Computed values

## PtAg4Sn (space group C2/m, monoclinic)
GAM results
V/N: 18.9 Å³/atom

## ordered Mg0.6Zn0.4O (space group R-3m, rhombohedral)
GAM results
V/N: 10.0 Å³/atom

## TaRuN (space group P4/nmm)
optPBE-vdW results
V/N: 12.3 Å³/atom

## K5H4F (space group R-3m)
HSE06 hybrid DFT results
V/N: 21.9 Å³/atom

## TaWMo2N4 (space group P-3m1, trigonal), under 12 GPa pressure
r2SCAN+SOC results
V/N: 9.9 Å³/atom

## Ga7NAs6 (space group R3m)
PET-OMat-S (machine-learned potential) results
V/N: 22.1 Å³/atom

## Sr2CaPbS4 (space group P2/m)
GGA-PBEsol results
V/N: 25.4 Å³/atom

## Be4CdTe5 (space group I-4m2, tetragonal), -1.6% [001] uniaxial strain
HISS results
V/N: 24.3 Å³/atom

## Rb2HfBr4I2 (space group C2/m, monoclinic)
GGA-PBEsol results
V/N: 36.4 Å³/atom

## Mg2CdHgS2Se2 (space group Pmm2, orthorhombic), +3% biaxial strain parallel to (010)
DFT-LDA results
V/N: 25.5 Å³/atom

## Ti3SO5 (space group P31m, trigonal)
rVV10 results
V/N: 14.2 Å³/atom

## ScMnCuPt (space group F-43m, cubic)
GGA-PBEsol results
V/N: 15.3 Å³/atom

## TaRuP (space group F-43m, cubic)
r2SCAN+rVV10 results
V/N: 16.4 Å³/atom

## rhombohedral BaBiO3 (space group R-3), +0.75% biaxial strain in the (11-20) plane
r2SCAN+rVV10 results
V/N: 16.4 Å³/atom
measured: unstrained BaBiO3 (R-3): volume = 16.52 Å³/atom (diffraction)

## SrHg2O3 (space group Immm, orthorhombic)
r2SCAN meta-GGA results
V/N: 15.9 Å³/atom

## hexagonal lithium peroxide
DFT-LDA results
V/N: 7.6 Å³/atom
measured: volume = 8.37 Å³/atom (diffraction)